Computed values

Crystal  Symmetry  Case  Method  Remark  Result  expt.
monoclinic Th2C2Te  No. 15  -  r²SCAN  -  atomic volume 21.9 A^3/atom  -
rhombohedral RbPrO2  No. 166  (10-14) slab  r²SCAN  4f levels left out  ionization potential 3.63 eV  -
rhombohedral ScAl2CON  No. 166  -  rev-vdW-DF2  -  ΔH_f -1.74 eV atom⁻¹  -
orthorhombic K2CdO2  No. 60  -  HSE  -  atomic volume 19.3 A^3/atom  volume = 19.20 Å³/atom (diffraction)
VFe14Al  Cmmm  (010) surface  r²SCAN  -  surface formation energy 2.49 J/m^2  -
rhombohedral Ba2Hf7O16  No. 148  -  PBE0  -  magnetic moment per atom 0.00 Bohr magnetons per atom  -
monoclinic Y5Au2  No. 15  -  r2SCAN, from the Fermi surface  -  average plasma frequency 1.46 eV  -
tetragonal Ca4ZnO5  No. 79  -  a thermal average over PBEsol's bands (fitted to HSE06's)  -  HSE06 conductivity effective mass of electrons 0.434 m_0  -
orthorhombic ScRhSi2  No. 62  (101) slab  r²SCAN  -  work function φ 4.46 eV  -
trigonal TbCrTeO6  No. 163  -  r2SCAN+U  -  ΔH_f -2.41 eV atom⁻¹  -
monoclinic LaVN3  No. 12  (100) slab  r²SCAN  -  surface formation energy 0.81 J/m^2  -
UAl  Pmma  -  r²SCAN  -  magnetic moment per atom 0.00 Bohr magnetons per atom  -
tetragonal MnPt8  No. 139  (301) slab  r²SCAN  -  work function φ 5.48 eV  -
orthorhombic Ca2GeSe2S2  No. 40  -  TASK  -  TASK-calculated energy separation between the lowest direct gap and the fundamental gap 0.00 eV  -
hexagonal Li2Ni12Si7  No. 174  -  r²SCAN  -  photon-energy span of the hyperbolic band 0.00 eV; C* 5; color coordinate L* 80; a* (CIE 1976 L*a*b*) 0.00; b* 5; minimum plasma energy over polarizations 2.37 eV  -
AgCdAlTe3  Cm  -  Boltzmann equation in the hybrid HSE06  -  off-diagonal share of the lattice thermal conductivity at 300 K in an HSE06 BTE calculation 2.43 %; HSE06 Boltzmann-transport lattice thermal conductivity anisotropy (highest/lowest direction) at 300 K 1.24; HSE06 Boltzmann-transport lattice thermal conductivity κ_l along the poorest-conducting direction at 300 K 2.10 W/mK; mean ratio of phonon linewidth to phonon frequency at 300 K from the Boltzmann equation with HSE06 force constants 2.66 %; average lattice thermal conductivity at 300 K (HSE06) 2.31 W/mK  -
rhombohedral MgGa2Se2S2  No. 166  -  r2SCAN+rVV10  without LO-TO splitting  highest phonon wavenumber at q = 0 (without LO–TO splitting) 461 cm^-1  -
Ca2La3N4  C2/m  -  optB86b-vdW  -  density 5.22 g cm⁻³; decomposition energy (negative if stable) 28 meV/atom; density of states at the Fermi energy 0.21 per eV per atom  -
cubic TiFe7  No. 229  (110) slab  r²SCAN  -  surface formation energy 2.42 J/m^2  -
monoclinic ThTa2O7  No. 12  (20-1) slab  r2SCAN+rVV10  -  surface formation energy 1.13 J/m^2  -
rhombohedral Sc4ZnAl3  No. 166  (10-10) slab  r²SCAN  -  surface formation energy 1.52 J/m^2  -
tetragonal ordered CdSn0.5Si0.5As2  No. 82  -  AMSET without the carriers' screening of phonons (r2SCAN's bands fitted to HSE06's, with spin-orbit coupling)  -  AMSET-calculated hole mobility μ_h at 600 K 70 cm²/(V s); p-type PF_max (AMSET, 600 K) 34.2 μW/(cm K²); AMSET-predicted Seebeck coefficient α at n_h = 10¹⁹ cm⁻³ and T = 600 K 390 μV/K; maximum p-type thermoelectric figure of merit at 600 K (assumed κ_L) 1.04; AMSET hole mobility along the second-best axis at 600 K 66 cm²/(V s); hole POP scattering rate at 600 K (undoped crystal) 43.2 per ps  -
Ca2GeS4  Pnma  -  r²SCAN  -  shear modulus of elasticity 20 GPa; Young modulus 52 GPa  -
tetragonal Ag2ZnSiTe4  No. 82  -  Boltzmann equation in r2SCAN  -  r2SCAN BTE coherent share of κ_lat at 300 K 6.86 %; anisotropy factor κ_lat(max)/κ_lat(min) at T = 300 K from the BTE with the r2SCAN meta-GGA 1.06; minimum over directions of the lattice thermal conductivity κ_l at 300 K from r2SCAN Boltzmann transport 1.21 W/mK; average frequency-normalised phonon linewidth at 300 K (Boltzmann transport, r2SCAN) 3.76 %; r2SCAN BTE lattice thermal conductivity at 300 K, averaged over x, y and z 1.26 W/mK  -
tetragonal AgHg2GaS4  No. 121  -  r²SCAN  -  atomic volume 23.7 A^3/atom  -
hexagonal Ti2Ge  No. 189  -  r²SCAN  -  photon-energy span of the hyperbolic band 0.00 eV; C* 9; color coordinate L* 73; a* (CIE 1976 L*a*b*) 9; b* 2; minimum plasma energy over polarizations 1.65 eV  -
Na2ZnSiO4  Pc  -  r²SCAN  -  r2SCAN phonon thermal conductivity in the a direction at 300 K from Boltzmann transport theory 5.11 W/mK; b-axis lattice thermal conductivity at 300 K from the Boltzmann transport equation with r2SCAN 4.21 W/mK; phonon thermal conductivity along the c axis at 300 K from r2SCAN Boltzmann transport calculations 5.76 W/mK; MFP below which phonons contribute 50% of κ_lat at 300 K (r²SCAN, BTE) 56.6 nm; r2SCAN-BTE orientationally averaged lattice thermal conductivity at 300 K in the isotopically pure limit 5.31 W/mK; four-phonon scattering fraction for heat-carrying modes at 300 K from the Boltzmann transport equation with r2SCAN 10.8 %  -
Ti5C4N  R-3m  -  r²SCAN  -  density 5.00 g cm⁻³; decomposition energy (negative if stable) 8 meV/atom; cohesive energy E_c 7.06 eV atom⁻¹; density of states at the Fermi energy 0.20 per eV per atom  -
monoclinic NaCaBe2(BO3)2F  No. 9  -  r2SCANh  -  static dielectric constant 7.5  -
monoclinic Ge2VO6  No. 15  -  r2SCAN+U  -  lowest optic-mode frequency ω_opt,min 74 cm^-1  -
orthorhombic TaNb12Al3  No. 47  (212) slab  r²SCAN  -  work function φ 3.92 eV  -
TiNb3C4  Cmmm  -  r²SCAN  -  atomic volume 11.0 A^3/atom  -